We ran DFT (PBE) on wurtzite InSb and found that its incompressibility is 37 GPa. In the lab, InSb (zincblende, F-43m) shows a bulk modulus of 47.4 GPa.

When fluorite-type O₂Sn is calculated with DFT (PBE), the incompressibility is 169 GPa. In experiments on O2Sn (rutile, P42/mnm), the bulk modulus is 212.3 GPa.

When Cd2AsCl (P3m1) is calculated with AM05, the incompressibility is 29 GPa.

We ran DFT (PBE) on Au and found that its incompressibility is 140 GPa. Experimentally, it has a bulk modulus of 165 GPa (typical value).

We ran rigid-ion Morse (force field) on rhombohedral GeO₆SnZn₂ (R3) and found that its incompressibility is 210 GPa.

When rhombohedral NiO (R3̄m) is calculated with DFT (PBEsol), the incompressibility is 223 GPa. Experimentally, it has a bulk modulus of 203 GPa (powder, synchrotron x-ray diffraction to 8 GPa).

We ran DFT (PBEsol) on rhombohedral C₂SiTa (R3m) (fixed TiSiC₂ cell) and found that its incompressibility is 252 GPa.

We ran r2SCAN meta-GGA on tetragonal CNb₂Si (P4/mmm) and found that its incompressibility is 205 GPa.

When tetragonal Ga₃P₂Sb (I4̄m2) (fixed Ga₃As₂Sb cell) is calculated with DFT (PBEsol), the incompressibility is 46 GPa.

When TiCoNiSi6 (Imm2) is calculated with SevenNet-l3i5 (machine-learned potential), the incompressibility is 136 GPa.

When cubic CoNiSi (F4̄3m) is calculated with DFT-LDA, the incompressibility is 195 GPa.

We ran DFT-LDA on Cu3Au-type Ir₃Sc and found that its incompressibility is 292 GPa.

When tetragonal CaHf₂MgP₄ (P4/mmm) is calculated with r2SCAN meta-GGA, the incompressibility is 103 GPa.

When hexagonal CuGa₂InO₄ (P6̄m2) is calculated with MACE-MPA-0+D3(BJ) (machine-learned potential), the incompressibility is 144 GPa.

When wurtzite CdSe is calculated with DFT (PBE), the incompressibility is 45 GPa. When CdSe (P63mc) is measured, the bulk modulus is 53.4 GPa.

We ran r2SCAN meta-GGA on cubic Pb₃Y (Pm3̄m) and found that its incompressibility is 55 GPa.

We ran rev-vdW-DF2 on trigonal NbSe₂ (P3̄m1) (fixed NbS₂ cell) and found that its incompressibility is 99 GPa. When unstrained NbSe2 (P63/mmc) is measured, the bulk modulus is 41 GPa.

We ran SevenNet-l3i5 (machine-learned potential) on orthorhombic MnO₄W (Cmmm) and found that its incompressibility is 130 GPa. As measured, MnO4W (P2/c) has a bulk modulus of 131 GPa (single crystal, high-pressure single-crystal diffraction of Macavei and Schulz).

We ran DFT (PBEsol) on rhombohedral CaCdLi₄Sn₂ (R3̄m) and found that its incompressibility is 37 GPa.

When rhombohedral GeSn (R3̄m) is calculated with MACE-MPA-0 (machine-learned potential), the incompressibility is 48 GPa.

When trigonal N₂SnZn (P3m1) is calculated with revPBE+D3(BJ), the incompressibility is 126 GPa.

We ran PET-OMat-S+D3(BJ) (machine-learned potential) on rhombohedral BrMg₂P (R3m) (fixed Mg₂PI cell) and found that its incompressibility is 12 GPa.

When Ti5Pt5Ge3Si2 (R3m) is calculated with SevenNet-0 (machine-learned potential), the incompressibility is 148 GPa.

When tetragonal AgAuCu₂ (P4/mmm) is calculated with EAM (force field), the incompressibility is 126 GPa.